trigonal MoNbSi in P3m1 was studied in r2SCAN (remark: without LO-TO splitting), where its highest-frequency Γ mode without LO–TO splitting equals 428 cm-1.
tetragonal silicon disulfide was studied in PBEsol (remark: without LO-TO splitting), where its highest-frequency Γ mode without LO–TO splitting equals 541 cm-1. Experimentally, SiS2 (bulk chain structure of edge-sharing tetrahedra, Ibam) has a highest zone-centre phonon of 630 cm⁻¹ (Raman).
antiperovskite Sr3NSb in Pm-3m was studied in LDA (remark: without LO-TO splitting), where its highest-frequency Γ mode without LO–TO splitting equals 252 cm-1.
Within PBEsol, hcp yttrium (remark: without LO-TO splitting) is found to have a highest-frequency Γ mode without LO–TO splitting of 153 cm-1.
rock-salt CaO in Fm-3m (+1.6% uniaxial strain along [111]) was studied in PBEsol (remark: without LO-TO splitting), where its highest-frequency Γ mode without LO–TO splitting equals 271 cm-1. In the lab, unstrained CaO (Fm-3m) shows a highest zone-centre phonon of 311 cm⁻¹.
layered LCO in R-3m was studied in PBEsol (remark: without LO-TO splitting), where its highest-frequency Γ mode without LO–TO splitting equals 587 cm-1. As measured, it has a highest zone-centre phonon of 594 cm⁻¹ (powder, Raman mapping).
Within PBE, tetragonal molybdenum phosphide in I41md (remark: without LO-TO splitting) is found to have a highest-frequency Γ mode without LO–TO splitting of 426 cm-1. As measured, MoP (P-6m2) has a highest zone-centre phonon of 409 cm⁻¹ (single crystal, Raman at room temperature).
Within r2SCAN, Ta3Ru2Ti in P4/mmm (remark: without LO-TO splitting) is found to have a highest-frequency Γ mode without LO–TO splitting of 284 cm-1.
Within PET-OMat-S (machine-learned potential), tetragonal TaRhAl2 in P4/mmm (remark: without LO-TO splitting) is found to have a highest-frequency Γ mode without LO–TO splitting of 344 cm-1.
Within SevenNet-l3i5 (machine-learned potential), trigonal TiMo3Al2C2 in P3m1 (remark: without LO-TO splitting) is found to have a highest-frequency Γ mode without LO–TO splitting of 623 cm-1.
Within PBEsol, antifluorite sodium selenide (+0.5% biaxial strain parallel to (111)) (remark: without LO-TO splitting) is found to have a highest-frequency Γ mode without LO–TO splitting of 176 cm-1.
Within PET-OMAD-S (machine-learned potential), cubic barium chloride (remark: without LO-TO splitting) is found to have a highest-frequency Γ mode without LO–TO splitting of 158 cm-1.
monoclinic TiNbMo2 in P2/m was studied in r2SCAN (remark: without LO-TO splitting), where its highest-frequency Γ mode without LO–TO splitting equals 274 cm-1.
trigonal cadmium metaarsenate in P-31m (under 1.5 GPa) was studied in PET-OMat-S (machine-learned potential) (remark: without LO-TO splitting), where its highest-frequency Γ mode without LO–TO splitting equals 712 cm-1.
Heusler ScCu2Ga in Fm-3m was studied in PBEsol (remark: without LO-TO splitting), where its highest-frequency Γ mode without LO–TO splitting equals 263 cm-1.
Within r2SCAN, CaCuO2 in P4/mmm (remark: without LO-TO splitting) is found to have a highest-frequency Γ mode without LO–TO splitting of 600 cm-1. Experimentally, CaCuO2 (infinite-layer, P4/mmm) has a highest zone-centre phonon of 573 cm⁻¹ (film, 300 K, infrared reflectivity).
cubic HfNiGe in F-43m was studied in r2SCAN (remark: without LO-TO splitting), where its highest-frequency Γ mode without LO–TO splitting equals 248 cm-1.
Within PET-OMAD-S (machine-learned potential), rhombohedral ordered Mg0.5Zn0.5Se in R3m (remark: without LO-TO splitting) is found to have a highest-frequency Γ mode without LO–TO splitting of 289 cm-1.
Within PBEsol, hexagonal lanthanum scandate in P-6m2 (under 3 GPa) (remark: without LO-TO splitting) is found to have a highest-frequency Γ mode without LO–TO splitting of 671 cm-1.
Within PET-OMAD-S (machine-learned potential), tetragonal B3N2As in I-4m2 (remark: without LO-TO splitting) is found to have a highest-frequency Γ mode without LO–TO splitting of 931 cm-1.
BAlP2 in R3m was studied in PBEsol (remark: without LO-TO splitting), where its highest-frequency Γ mode without LO–TO splitting equals 707 cm-1.
tetragonal palladium sulfide in P42/mmc was studied in PBE (remark: without LO-TO splitting), where its highest-frequency Γ mode without LO–TO splitting equals 390 cm-1. Experiment gives PdS (tetragonal PdS, P42/m) a highest zone-centre phonon of 400.1 cm⁻¹ (ceramic, 10 K, Raman scattering).
rhombohedral NiCuAl2 in R3m was studied in PET-OMAD-S (machine-learned potential) (remark: without LO-TO splitting), where its highest-frequency Γ mode without LO–TO splitting equals 358 cm-1.
Within PBEsol, CdHgSeTe in R3m (remark: without LO-TO splitting) is found to have a highest-frequency Γ mode without LO–TO splitting of 160 cm-1.